Simulation summary

GdSnS (P4/nmm); DFT (PBEsol) (remark: without LO-TO splitting); highest zone-center phonon frequency 334 cm-1
Mg4CdZnS6 (P2/m); PET-MAD-S 1.6 (machine-learned potential); shear modulus (Hill average) 44.33 GPa; Young's modulus (Hill average) 112.9 GPa; Poisson's ratio (Hill average) 0.273; longitudinal speed of sound in a polycrystal 6.268 km/s; transverse speed of sound in a polycrystal 3.502 km/s; elastic Debye temperature 443.8 K
Ba2Mn2FeCoP4 (C222), at 3 GPa; r2SCAN+SOC; volume 17.4 Å³/atom
Y3InO (Pm-3m), cell parameters taken from Y3AlO; WC; density of states within about 0.2 eV of the Fermi level 0.518 states/eV per atom
ordered Zr0.5Hf0.5S1.5Te0.5 (P3m1); DFT-LDA; volume 23.1 Å³/atom
AgPF6 (Fm-3m); DFT (PBEsol); formation energy -2.23 eV/atom
Ta2CN (P3m1), (0001) in-plane biaxial strain of -2%; DFT (r2SCAN); density of states within about 0.2 eV of the Fermi level 0.535 states/eV per atom; mean Fermi velocity 3.789 10⁵ m/s; energy relative to the unstrained cell 10.75 meV/atom; mean in-plane stress, positive in tension -6.493 GPa
Mg2RuIn (Imm2); DFT (PBEsol); volume 17.3 Å³/atom
chalcopyrite MgSiP2 (I-42d), uniaxially strained by -2% along [110]; DD-r2SCANH; computed smallest direct gap 2.322 eV; vs observed: unstrained MgSiP2 (I-42d): band gap = 2.2 eV
AlP3 (R-3m); DFT (PBEsol); computed band gap 0.00 eV
Cs2SrPb2Se4 (C2/m), -1.5% biaxial strain in the (001) plane, other dimensions held; DD-RSH-CAM; computed smallest direct gap 2.102 eV
ordered Hg0.8Cd0.2Se0.4Te0.6 (Imm2), +1% (010) biaxial strain, out-of-plane dimension fixed; PET-OMat-S (machine-learned potential) (remark: without LO-TO splitting); highest zone-center phonon frequency 148 cm-1
half-Heusler ScPtSb, (110) in-plane biaxial strain of -3%; DFT (r2SCAN) (remark: without LO-TO splitting); highest zone-center phonon frequency 258 cm-1
Mg3CdAt8 (I-42m); r2SCAN+D3(BJ); computed band gap 2.33 eV
Cs3RbNa4Se2Te2 (I4mm); DFT-LDA; mean electron effective mass 0.24 m_e
HgAt2 (P4_2/nmc); HLE17; computed band gap 1.10 eV